First-principles data

## Cu2ReCl6 (space group R-3)
rVV10 results
remark: not the ground state; without LO-TO splitting
highest-frequency Γ mode without LO–TO splitting: 322 1/cm

## AuNaB2Te4 (space group I422)
PET-OMat-S (machine-learned potential) results
remark: without LO-TO splitting
highest-frequency Γ mode without LO–TO splitting: 592 1/cm

## Pb4GeSe3Te2 (space group Cm)
PET-OMAD-S (machine-learned potential) results
remark: without LO-TO splitting
highest-frequency Γ mode without LO–TO splitting: 169 1/cm

## CuAu-ordered GaAs0.5P0.5, +1% (001) biaxial strain
PBE results
remark: without LO-TO splitting
highest-frequency Γ mode without LO–TO splitting: 326 1/cm

## ordered Si0.5Ge0.5 (space group Pmma)
rSCAN results
remark: without LO-TO splitting
highest-frequency Γ mode without LO–TO splitting: 486 1/cm
lab value: Si0.5Ge0.5 (diamond-type random alloy, Fd-3m): highest zone-centre phonon = 490 cm⁻¹ (film, 300 K, Raman scattering)

## Sr2SnTiO6 (space group I4/m)
PBEsol results
remark: without LO-TO splitting
highest-frequency Γ mode without LO–TO splitting: 785 1/cm

## TiBiLa2O6 (space group Fm-3m)
PET-OMat-S (machine-learned potential) results
remark: without LO-TO splitting
highest-frequency Γ mode without LO–TO splitting: 742 1/cm

## cubic K3Sb (space group Fm-3m), at 4 GPa
LDA results
remark: without LO-TO splitting
highest-frequency Γ mode without LO–TO splitting: 150 1/cm

## L12 ZrIr3 (space group Pm-3m), +1% biaxial strain in the (001) plane
PBE results
remark: doubtful: differences from other cells or methods may come from unequal k-meshes, smearings or other settings; without LO-TO splitting
highest-frequency Γ mode without LO–TO splitting: 198 1/cm

## Al3Ag (space group P4/mmm)
PBE results
remark: without LO-TO splitting
highest-frequency Γ mode without LO–TO splitting: 287 1/cm

## alpha-KHF2 (space group I4/mcm), -1.5% uniaxial strain along [100]
PBE results
remark: without LO-TO splitting
highest-frequency Γ mode without LO–TO splitting: 1523 1/cm
lab value: unstrained KHF2 (I4/mcm): highest zone-centre phonon = 1450 cm⁻¹ (infrared absorption between 90 and 293 K)

## potassium hexafluorotitanate (K2TiF6) (space group P-3m1), sheared by +1.5% between the [11-20] and [1-100] axes
PBEsol results
remark: without LO-TO splitting
highest-frequency Γ mode without LO–TO splitting: 591 1/cm
lab value: unstrained K2TiF6 (trigonal, P-3m1): highest zone-centre phonon = 614 cm⁻¹ (powder, Raman and INS)

## Sn3Sb (space group Pmmm)
PBEsol results
remark: without LO-TO splitting
highest-frequency Γ mode without LO–TO splitting: 133 1/cm

## GeSi13 (space group R3m)
PET-OMat-S (machine-learned potential) results
remark: without LO-TO splitting
highest-frequency Γ mode without LO–TO splitting: 502 1/cm

## In2CS (space group P3m1)
MACE-MPA-0 (machine-learned potential) results
remark: without LO-TO splitting
highest-frequency Γ mode without LO–TO splitting: 445 1/cm

## Ag5PS4Cl2 (space group Amm2), sheared by +3.38% between the [001] and [100] axes
PBEsol results
remark: without LO-TO splitting
highest-frequency Γ mode without LO–TO splitting: 501 1/cm

## Hf2NbCN2 (space group Imm2)
PET-OMAD-S (machine-learned potential) results
remark: without LO-TO splitting
highest-frequency Γ mode without LO–TO splitting: 641 1/cm

## B2 AuMg (space group Pm-3m), biaxially strained by +3% in the (111) plane, cell otherwise fixed
EAM (force field) results
remark: without LO-TO splitting
highest-frequency Γ mode without LO–TO splitting: 248 1/cm

## PbCdSeTe (space group R3m)
LDA results
remark: without LO-TO splitting
highest-frequency Γ mode without LO–TO splitting: 134 1/cm

## MgZn3O4 (space group P3m1), +2.4% biaxial strain in the (11-20) plane, other dimensions held
PET-OMat-S (machine-learned potential) results
remark: without LO-TO splitting
highest-frequency Γ mode without LO–TO splitting: 545 1/cm

## Ga2La (space group P6/mmm)
rev-vdW-DF2 results
remark: without LO-TO splitting
highest-frequency Γ mode without LO–TO splitting: 247 1/cm

## GaAlPAs (space group Pmm2), +1% biaxial strain in the (001) plane, other dimensions held
PBEsol results
remark: without LO-TO splitting
highest-frequency Γ mode without LO–TO splitting: 420 1/cm

## γ-Ta2Ba4O9 (space group P63/m), -2.4% (0001) biaxial strain
PBEsol results
remark: without LO-TO splitting
highest-frequency Γ mode without LO–TO splitting: 808 1/cm

## Al2Ni (space group P-3m1)
EAM (force field) results
remark: doubtful: it relaxed to a cell whose proportions differ from the given one's by over 8%; without LO-TO splitting
highest-frequency Γ mode without LO–TO splitting: 273 1/cm